Calculated properties

Within DFT (r2SCAN), LiCu3Ge2O6 (C2/m) is found to have a net magnetic moment μ of 0.00 Bohr magnetons per atom.
Within our DFT code (PBEsol), GaN: GaN with 1 C, 1 O and 1 H added, and 2 Ga and 1 N removed, structure 652ec9 is found to have an E − E_start of -14.89 eV.
Within DFT (r2SCAN), alpha-K2ZnBr4 is found to have a density ρ of 3.24 g/cm³, an energy relative to competing phases of 13 meV atom⁻¹ and a crystal binding energy relative to isolated atoms of 2.81 eV/atom.
Within our DFT code (PBEsol), MoS2: monolayer MoS2 with 1 Ni and 3 O added, structure 9c5ba9 is found to have an E − E_start of -4.23 eV.
Within DFT (r2SCAN), ThNi2Sb2 (P4/nmm) is found to have an E_f of -0.62 eV/atom.
rock-salt ZrS (Fm-3m) was studied in DFT (r2SCAN), where its volume equals 17.8 A^3/atom. In experiments on ZrS (P4/nmm), the volume is 19.88 Å³/atom (diffraction).
Within vdW-DF-cx, ReO2I2 (I4/mmm) is found to have a computed E_gap of 0.00 eV.
Within DFT (PBE), Cs2Cu5Au13 (C2/m) is found to have a density ρ of 11.44 g/cm³, an energy relative to competing phases of 38 meV atom⁻¹, a crystal binding energy relative to isolated atoms of 3.01 eV/atom and a N(EF) of 0.30 per eV per atom.
Within DFT (r2SCAN), Li2AcSn (Fm-3m) is found to have a volume of 23.7 A^3/atom.
YNi4Ge2 (P42/mnm) was studied in DFT (r2SCAN), where its E_f equals -0.51 eV/atom.
Within DD-RSH-CAM with spin-orbit coupling, Cs2CaTe2 (P-3m1) is found to have a computed difference between the lowest direct and fundamental band gaps (E_dir − Eg) in DD-RSH-CAM of 0.10 eV.
Si: silicon with 1 C, 1 F and 1 H added, and 2 Si removed, structure e685c0 was studied in our DFT code (PBEsol), where its E − E_start equals -1.06 eV.
MnFeSb (P4/nmm) was studied in DFT (r2SCAN), where its density ρ equals 7.33 g/cm³, its energy relative to competing phases equals 115 meV atom⁻¹, its crystal binding energy relative to isolated atoms equals 3.52 eV/atom and its N(EF) equals 0.08 per eV per atom.
Within DFT (r2SCAN), Nb2Mo3Si2N8(0001) (P-6m2) is found to have an electron work function of 5.86 eV.
Br–Si–NH–Si–H dimers at +2% strain was studied in DFT (PBE), where its ΔE(strain + steric) equals 0.08 eV per dimer and its electron removal energy equals 4.55 eV.
Within r2SCAN+rVV10, CsScTe2 (R-3m) is found to have a volume of 35.4 A^3/atom.
Within hybrid DFT (HSE06), ordered Rb0.5Na0.5Li2Sb (R-3m) is found to have a computed direct gap Eg^dir of 1.21 eV.
Cu2O:Sr (N_Sr = 10^15.8 cm⁻³, T_growth = 620 °C, anion share = 0.8) was studied in VASP (PBEsol with hybrid band edges), where its common logarithm of the compensating charge per cubic centimetre equals 18.14.
Within DFT (r2SCAN), UV2Si2C (P4/mmm) is found to have a maximum atomic magnetic moment μ_max of 1.86 μ_B, a μ0M of 0.00 T, a magnitude of the spin polarization at the Fermi level of 0.0 % and an E(lowest non-FM order) − E(FM) of -51 meV per magnetic atom.
Ba4Pd11Cd2H2 (R-3m) was studied in DFT (r2SCAN), where its volume equals 19.9 A^3/atom.
Within DFT (PBEsol), 0.7-micron-thick AlSb with 1E15/cm³ doping is found to have a formation energy relative to the binaries of 0.0 meV atom⁻¹.
Within VASP (PBEsol), aluminum-doped silicon with a dopant concentration of 10^20.25 cm⁻³, grown at 1200 °C under a hydrogen partial pressure of 10^−1 bar and subsequently annealed at 300 °C is found to have a decimal logarithm of the hole number density per cubic centimetre of 20.25 and a chemical potential excess over saturation of 0.204 eV.
GaAs:Be (N_Be = 10^19.4 cm⁻³, T_growth = 950 °C, anion share = 0.5) was studied in VASP (PBEsol with hybrid band edges), where its decimal logarithm of the hole number density per cubic centimetre equals 19.40, its acceptor ionisation energy equals 0.0202 eV, its log10 dopant solubility [cm^-3] equals 20.29 and its chemical potential excess over saturation equals -0.414 eV.
tetragonal BiOCl(001) was studied in HSE06, with the vacuum from r2SCAN+rVV10, where its IP (HSE06, most stable facet) equals 8.19 eV and its depth of the HSE06 conduction band minimum below the vacuum level equals 4.62 eV.
Ra3ScRhO6 (C2/m) was studied in DFT (r2SCAN), where its maximum atomic magnetic moment μ_max equals 0.98 μ_B, its μ0M equals 0.00 T and its E(lowest non-FM order) − E(FM) equals -12.5 meV per magnetic atom.
BaYPd2(001) (Pmmn) was studied in DFT (r2SCAN), where its electron work function equals 1.87 eV.
NaCaAcCl6 (P3) was studied in DFT (r2SCAN), where its E_f equals -2.64 eV/atom.
⅓ H + ⅓ OLi + ⅓ SiH3 on the Si face of 3C-SiC(111) at −2.5% strain was studied in DFT (PBEsol) (remark: counted from the hydrogen-terminated face), where its surface stress change equals -0.168 N/m.
Within hybrid DFT (HSE06), KPmF4 (P4/mmm) (remark: 4f levels left out) is found to have a computed direct gap Eg^dir of 9.31 eV.
WSe2:Nb (N_Nb = 10^20.4 cm⁻³, T_growth = 1000 °C, anion share = 0.85) was studied in VASP (PBEsol with hybrid band edges) (remark: in holes, at the solubility limit), where its log₁₀(doping limit/cm⁻³) equals 20.62.
Ba2Pt2BeI2 (I4/mmm) was studied in DFT (r2SCAN), where its net magnetic moment μ equals 0.00 Bohr magnetons per atom.
InOCl (Pmmn) was studied in hybrid DFT (HSE06), where its computed direct gap Eg^dir equals 4.29 eV.